Simulation summary

- tetragonal Ag₆O₂ClI (P4/mmm, #123): PBE+D3(BJ) calculated band-gap energy 0.0 eV
- rhombohedral FeAlO₃ (R32, #155): MACE-MPA-0 (machine-learned potential) (remark: not the ground state; without LO-TO splitting) maximum zone-center phonon frequency (no LO-TO splitting) 555 cm⁻¹
- HfSiC2 (P63mc): optB88-vdW calculated smallest valence-to-conduction band gap at the same k-point 1.116 eV
- carbon, two-dimensional crystal, under an in-plane biaxial strain of +1.2%: DFT (PBEsol) (remark: without LO-TO splitting) maximum zone-center phonon frequency (no LO-TO splitting) 1515 cm⁻¹
- rhombohedral Al₂CS (R3m, #160), -1% biaxial strain parallel to (0001): DFT (PBE) mean atomic volume 15 Å³/atom
- orthorhombic HfVSiGe (Pmm2, #25): WC D(E) averaged from about 0.2 eV below to about 0.2 eV above EF 0.689 states/eV per atom
- Ge4S7Se (R3m): DFT (PBE) bulk modulus B 49 GPa
- cubic K₈Te₃Se (Pm3̄m, #221): WC (remark: doubtful) hole effective mass mh* harmonically averaged over directions 2.445 m_e
- monoclinic CdSn₂O₃ (C2/m, #12), under uniaxial strain of +2.4% in the [010] direction, other dimensions fixed: DFT (PBEsol) electron band mass 0.45 m_e
- IrRuNiAl3 (P3m1): DFT (PBEsol) density 9.361 g cm⁻³, average nearest-neighbor distance 2.522 angstrom, lattice parameter a 4.170 angstrom, length of lattice vector c 5.100 angstrom, Ru-site bond length averaged over the 8 nearest neighbours 2.551 angstrom
- trigonal In₂AlP₂As (P3m1, #156), +1.5% biaxial strain parallel to (0001): DFT (PBE) electron band mass 0.06 m_e
- ScLuAl2O6 (P21/c), at 9 GPa: PET-MAD-S 1.6 (machine-learned potential) mean atomic volume 10 Å³/atom
- monoclinic Ta₃NbO₁₀ (Pm, #6): PBE0@PBE calculated band-gap energy 4.6 eV
- orthorhombic Cs₂AgTaS₄ (Fddd, #70), ε_[001] = +2%, uniaxial: MACE-MPA-0 (machine-learned potential) mean atomic volume 35 Å³/atom; vs experiment: unstrained Cs2AgTaS4 (Fddd): volume = 32.40 Å³/atom (diffraction)
- tetragonal KAg₂BN₂ (I4/mmm, #139): r2SCAN meta-GGA E_form 0.0 eV atom⁻¹
- tetragonal TiNiSi₂ (P4/mmm, #123), -1.5% biaxial strain parallel to (001): PET-OMat-S (machine-learned potential) strain energy 4.177 meV atom⁻¹, mean in-plane stress (negative in compression) -3.617 GPa